{"formula": "Cs₂Rb₂KCuAs₂", "sg": "R3̄m, no. 166", "xc": "r2SCAN", "volume [Å³ per atom]": 36.0}
{"formula": "ZrRhAl5", "sg": "P4/mmm", "xc": "PBEsol", "volume [Å³ per atom]": 16.7}
{"formula": "C14H22Cl2Cu2N4O2", "sg": "P-1", "case": "at 2 GPa", "xc": "r2SCAN+D3(BJ)", "volume [Å³ per atom]": 8.3, "experiment": "C14H22Cl2Cu2N4O2 (P-1) at ambient pressure: volume 9.98 Å³/atom (293 K, diffraction)"}
{"formula": "GaB₂As₃", "sg": "Imm2, no. 44", "xc": "PET-MAD-S 1.6 (machine-learned potential)", "volume [Å³ per atom]": 16.3}
{"formula": "Sr₂AgTl", "sg": "P2₁/m, no. 11", "xc": "WC", "remark": "doubtful: it relaxed to a cell whose proportions differ from the given one's by over 8%", "volume [Å³ per atom]": 32.2}
{"formula": "Tl₂WBr₆", "sg": "Fm3̄m, no. 225", "case": "(111) plane strained biaxially by -1%", "xc": "HSE06", "remark": "doubtful: the cell isn't fully relaxed", "volume [Å³ per atom]": 31.3}
{"formula": "Y₂WMoGe₂C", "sg": "Cm, no. 8", "case": "-3% axial strain in the [001] direction", "xc": "PET-OMAD-S (machine-learned potential)", "volume [Å³ per atom]": 17.4}
{"formula": "VRuCoPd", "sg": "Pmmm", "xc": "AM05", "volume [Å³ per atom]": 12.5}
{"formula": "CaOsFeP₂", "sg": "I4̄m2, no. 119", "xc": "TM", "volume [Å³ per atom]": 15.0}
{"formula": "LaTa₂Ge₂", "sg": "I4/mmm, no. 139", "xc": "r2SCAN", "volume [Å³ per atom]": 20.7}
{"formula": "C₅H₄N₂O₃Se₂", "sg": "P1̄, no. 2", "case": "at p = 2 GPa", "xc": "rVV10", "volume [Å³ per atom]": 10.8}
{"formula": "cubic CsPbBr3", "sg": "Pm-3m", "case": "-4.5% uniaxial strain along [001]", "xc": "PBEsol", "volume [Å³ per atom]": 39.0, "experiment": "unstrained CsPbBr3 (Pm-3m): volume 40.45 Å³/atom (diffraction)"}
{"formula": "C₉H₈INO₂S", "sg": "P1̄, no. 2", "case": "at p = 6 GPa", "xc": "HSE06+D3(BJ)", "remark": "doubtful: the cell isn't fully relaxed", "volume [Å³ per atom]": 9.4, "experiment": "C9H8INO2S (P-1) at ambient pressure: volume 12.69 Å³/atom (298 K, diffraction)"}
{"formula": "Y₂SnTe₄", "sg": "P1, no. 1", "case": "atomic ordering with P1 symmetry", "xc": "PBEsol", "volume [Å³ per atom]": 33.8}
{"formula": "Co₆Cu₂FeNi", "sg": "Amm2, no. 38", "xc": "r2SCAN", "volume [Å³ per atom]": 11.0}
{"formula": "AlGaN₂", "sg": "P3m1, no. 156", "xc": "PBEsol", "volume [Å³ per atom]": 10.9}
{"formula": "CaPdAgSn2", "sg": "I-4m2", "xc": "PET-OMat-S (machine-learned potential)", "volume [Å³ per atom]": 24.2}
{"formula": "ScSeS", "sg": "P1̄, no. 2", "xc": "HSE06", "volume [Å³ per atom]": 21.4}
{"formula": "Ca₂Ag", "sg": "I4/mmm, no. 139", "xc": "PBEsol", "volume [Å³ per atom]": 29.5}
{"formula": "Ti₂VSSe₅", "sg": "P3m1, no. 156", "xc": "rev-vdW-DF2", "volume [Å³ per atom]": 20.4}
{"formula": "Ta₄AuC₂Sb", "sg": "P6̄m2, no. 187", "xc": "PET-MAD-S 1.6 (machine-learned potential)", "volume [Å³ per atom]": 15.2}
{"formula": "SrPb₅Te₆", "sg": "C2/m, no. 12", "case": "(001) plane strained biaxially by +3%", "xc": "r2SCAN", "volume [Å³ per atom]": 36.5}
{"formula": "Ba₆ZrO₈", "sg": "Fm3̄m, no. 225", "xc": "LDA", "volume [Å³ per atom]": 20.0}
{"formula": "Ag₅Au₂", "sg": "I4/mmm, no. 139", "case": "(100) plane strained biaxially by +2%", "xc": "HSE06", "volume [Å³ per atom]": 18.1}
{"formula": "Ru₅CoAl₆", "sg": "Cmmm, no. 65", "xc": "PET-OMat-S (machine-learned potential)", "volume [Å³ per atom]": 13.3}
{"formula": "B2 neptunium arsenide", "xc": "r2SCAN", "volume [Å³ per atom]": 23.0, "experiment": "NpAs (Fm-3m): volume 24.67 Å³/atom (diffraction)"}
{"formula": "Al₄BSb₅", "sg": "I4̄m2, no. 119", "xc": "PET-OMAD-S (machine-learned potential)", "volume [Å³ per atom]": 26.6}
{"formula": "Cs₂KRbMg₂Cd₂Sb₄", "sg": "Fmm2, no. 42", "case": "-1.2% axial strain in the [100] direction", "xc": "r2SCAN", "volume [Å³ per atom]": 35.3}
{"formula": "TaGeW₂Si₂", "sg": "Amm2, no. 38", "xc": "PBEsol", "volume [Å³ per atom]": 14.9}
{"formula": "PuCo2", "sg": "Fd-3m", "xc": "PBEsol", "remark": "doubtful", "volume [Å³ per atom]": 13.8, "experiment": "volume 14.55 Å³/atom (diffraction)"}
{"formula": "Nb₃PdO₈", "sg": "Cm, no. 8", "xc": "r2SCAN+rVV10", "volume [Å³ per atom]": 14.9}
{"formula": "Rh₃Co₁₃", "sg": "Cmm2, no. 35", "case": "(010) plane strained biaxially by +1%", "xc": "PBEsol", "volume [Å³ per atom]": 11.2}